DFT results

r2SCAN+rVV10 run on orthorhombic CsAc₂CuTeSe₃ (space group Cmcm, no. 63) finished: formation energy = -1.74 eV per atom
DFT-r2SCAN run on Bi2Ti2O7 (space group Ima2) finished: shear modulus = 27 GPa, Young's modulus = 76 GPa
DFT-r2SCAN run on orthorhombic Hg₃Au₂Ir₃Te₆ (space group Cmcm, no. 63) finished: formation energy = -0.18 eV per atom
r2SCAN+rVV10 run on PdAs2 (space group Pnnm) finished: net magnetic moment = 0.00 μB per atom
DFT-r2SCAN run on orthorhombic Zn₃AsTe₂ (space group Cmc2₁, no. 36), (310) surface finished: surface energy = 0.30 J/m²
r2SCAN+rVV10 run on tetragonal MgCdSiS₄ (space group I-4, no. 82), (110) surface finished: surface energy = 0.60 J/m²
DFT-r2SCAN run on orthorhombic Ga₈Ge (space group Fmmm, no. 69), (010) surface (remark: on (010), next to Ga) finished: energy of H2O's fragments side by side in r2SCAN = 0.29 eV
r2SCAN+rVV10 run on orthorhombic Rb₂CaSnO₄ (space group Pbcm, no. 57) finished: volume = 15.7 Å³ per atom
DFT-r2SCAN run on tetragonal KNaLa₂V₂O₈ (space group P4/nmm, no. 129) finished: formation energy = -2.96 eV per atom
DFT-r2SCAN run on monoclinic Ag₁₁V₁₂O₃₆ (space group Cm, no. 8) finished: largest atomic moment = 0.14 μB, magnetisation = 0.02 T, size of the spin polarisation at Fermi level = 75 %, lead of parallel spins over the best other order = 7 meV per magnetic atom
DFT-r2SCAN run on tetragonal CaLaYHfCON₂ (space group P4/nmm, no. 129) finished: density = 6.96 g/cm³, energy above competing phases = 118 meV/atom, cohesive energy = 6.40 eV/atom, states at Fermi level = 0.04 per eV per atom
r2SCAN+U+rVV10 run on cubic Ca₃Fe₂Si₃O₁₂ (space group Ia-3d, no. 230) finished: density = 3.87 g/cm³, energy above competing phases = -32 meV/atom [expt.: density = 3.8 g/cm³ (andradite)]
DFT-r2SCAN run on tetragonal Co₅ZnB₂ (space group I4/mcm, no. 140) finished: formation energy = -0.02 eV per atom
DFT-r2SCAN run on Co2Rh (space group C2/m) finished: volume = 12.1 Å³ per atom
G0W0 from r2SCAN (with r2SCAN's spin-orbit coupling added) run on orthorhombic Pb₂As₂O₇ (space group Imma, no. 74) finished: calculated least direct gap by G0W0 with spin-orbit coupling = 2.78 eV, calculated excess of the least direct gap over the band gap by G0W0 with spin-orbit coupling = 0.36 eV
DFT-r2SCAN run on Al13O20 (space group C2/m) finished: density = 3.52 g/cm³, energy above competing phases = 55 meV/atom, cohesive energy = 6.34 eV/atom, states at Fermi level = 0.13 per eV per atom
DFT-HSE06 run on monoclinic Sc₅AlN₆ (space group C2/m, no. 12) finished: calculated band gap = 1.26 eV
DFT-r2SCAN run on AgInGeS4 (space group I-4), (001) surface finished: surface energy = 0.29 J/m²
r2SCAN+rVV10 run on tetragonal NaGaSe₂ (space group I-42d, no. 122) finished: net magnetic moment = 0.00 μB per atom
r2SCAN+rVV10 run on tetragonal Ca₂CdSnTe₄ (space group P4/mmm, no. 123), (102) surface finished: surface energy = 0.52 J/m²
DFT-r2SCAN run on hexagonal Nd₃CuSiS₇ (space group P6₃, no. 173), (10-10) surface (remark: 4f levels left out) finished: ionization potential = 5.67 eV
r2SCAN+rVV10 run on Y5Ru4Te5 (space group P4/n) finished: density = 7.69 g/cm³, energy above competing phases = 289 meV/atom, cohesive energy = 5.21 eV/atom, states at Fermi level = 0.43 per eV per atom
an estimate of Ce³⁺'s light (PBEsol ΔSCF and a learned potential's force constants) run on monoclinic Ca₂SiS₄ (space group P2₁, no. 4) finished: estimated Stokes shift of Ce³⁺ = 0.44 eV, estimated width of each of Ce³⁺'s two emission bands at 300 K = 258 meV
DFT-r2SCAN run on rhombohedral Zr₇SiAs₆ (space group R-3, no. 148), (12-32) surface finished: work function = 3.71 eV